Computed values

CuAgSn4 [C2/c], 119Sn Mössbauer spectrum | DFT (r2SCAN) | mean IS (vs. CaSnO3 or SnO2) 2.63 mm/s
beta-LiUO2(AsO4) | hybrid DFT (HSE06) | calculated E_gap 4.59 eV
La2Hf2O7 [Cmc21] | r²SCAN with spin–orbit coupling | spin splitting ΔEVB 8 meV | valence-band linear Rashba/Dresselhaus spin-splitting coefficient 0.13 eV Å | conduction-electron spin splitting 0.00 meV | linear spin-splitting coefficient of the conduction band 0.09 eV Å
NaSn2As2 [R-3m] | r²SCAN+rVV10 | optical reflectivity R at 450 nm 40 % | optical reflectivity R at 550 nm 42 % | optical reflectivity R at 633 nm 40 % | optical reflectivity R at 650 nm 40 %
Ge1 Pd1 S3 [C2/m, monoclinic] | r²SCAN+rVV10 | mean Bader charge on palladium atoms 0.38 e | mean Bader charge on germanium atoms 1.38 e | mean Bader charge on sulfur atoms -0.59 e
Ag1 Al1 [Pmmn, orthorhombic] | DFT (r2SCAN) | Ag-4d N(EF) per eV per Ag atom 0.046 | Al-3p N(EF) per eV per Al atom 0.23
Ca2 Ge1 Se4 [P21, monoclinic] | r²SCAN+rVV10 | electron band mass 0.65 m_0
Er3Ni13B2 [P6/mmm] | DFT (r2SCAN) (remark: 4f moments left out) | logarithmic derivative of the magnetic moment with respect to volume 1.80 | bulk modulus under hydrostatic loading 175 GPa
Ba2 Mg12 Zn5 [R-3m, rhombohedral] | DFT (r2SCAN) | resistivity–mean free path product along the worst axis 22.7 ×10⁻¹⁶ Ω m²
ordered Ti3In0.25Ga0.75 [Pmmm, orthorhombic] | DFT (r2SCAN) | D(EF) 0.91 per eV per atom
CaLa3N4 [Pm-3m] | DFT (r2SCAN) | Ca-3d N(EF) per eV per Ca atom 0.12 | La-5d N(EF) per eV per La atom 0.14 | La-4f N(EF) per eV per La atom 0.058 | N-2p N(EF) per eV per N atom 0.74
La1 Ni1 Y2 [Pnma, orthorhombic] | DFT (r2SCAN) | elastic tensor component C44 17.8 GPa | elastic tensor component C55 20.6 GPa | elastic tensor component C66 23.3 GPa
F5 O1 V2 [P1, triclinic] | r²SCAN+U | distance to the convex hull 6 meV/atom | ρ 3.54 g cm⁻³
Cl1 O3 Tc1 [P21/c, monoclinic] | r²SCAN+rVV10 | distance to the convex hull 0.0 meV/atom | E_coh 4.57 eV atom⁻¹ | ρ 3.36 g cm⁻³
Hf2 Ru3 Sb2 [R3m, rhombohedral] | DFT (r2SCAN) | elastic tensor component C11 322 GPa | elastic tensor component C12 126 GPa | elastic tensor component C13 124 GPa | elastic tensor component C33 300 GPa | elastic tensor component C44 91.7 GPa | elastic tensor component C14 4.5 GPa
O5 Sr1 Ti1 V1 [C2/c, monoclinic] | r²SCAN+U | ∂Eg/∂p 7.3 meV/GPa | calculated band-gap deformation potential dE_g/d ln V -0.84 eV | calculated rate of change of the minimum vertical gap with the natural logarithm of volume -0.75 eV | logarithmic derivative of the magnetic moment with respect to volume 0.21 | bulk modulus under hydrostatic loading 114 GPa
Sc6C3As [P21/m] | DFT (r2SCAN) | As 4p-band center vs. EF (occupied states) -3.44 eV
Ce2NiF10·8H2O [P21/c, monoclinic] | r²SCAN+U+rVV10 | Curie temperature (Tc) 0.14 K | mean-field ordering temperature 0.31 K | Curie–Weiss temperature 0.31 K | magnon energy bandwidth 0.14 meV
Br8 Mn1 Pb2 Sn1 [P2/m, monoclinic] | r²SCAN+U+rVV10 shifted to the HSE06 gap | refractive index n for 589 nm light polarised at 45° to the c axis 2.31 | n (E ∥ b, λ = 589 nm) 2.35 | index of refraction at 44° to the a-axis for a wavelength of 589 nm 2.38
Au1 Nb1 V1 [P-1, triclinic] | DFT (r2SCAN) | bulk elastic modulus 156 GPa
Ca1 Pd1 Sb1 [P-6m2, hexagonal] | DFT (r2SCAN) | Pd 4d PDOS per atom integrated over occupied states 9.5 | Pd 4d-band center vs. EF (occupied states) -2.85 eV | Sb 5s PDOS per atom integrated over occupied states 1.7 | Sb 5s-band center vs. EF (occupied states) -9.68 eV | Sb 5p PDOS per atom integrated over occupied states 4.1 | Sb 5p-band center vs. EF (occupied states) -2.83 eV
C2 Fe1 La1 [P41, tetragonal] | DFT (r2SCAN) | maximum spin moment within an atomic sphere 1.73 μB | average spin splitting in the highest 1 eV of occupied states 0.181 eV | mean spin-splitting energy over the first 1 eV of the unoccupied bands 0.22 eV | E(best non-AM order) − E(best AM order) 6.1 meV per magnetic atom
AmTi2O6 [C2/m] | DFT (r2SCAN) | hole effective mass mh* at 23° from the (001) normal 5.4 m_0 | hole effective mass along the b axis 6.5 m_0 | effective hole mass mh parallel to [10−1] 21 m_0
Al13 Ba7 [P-3m1, trigonal] | DFT (r2SCAN) | cell volume per atom 27.3 A^3/atom [observed: volume 27.82 Å³/atom (293 K, diffraction)]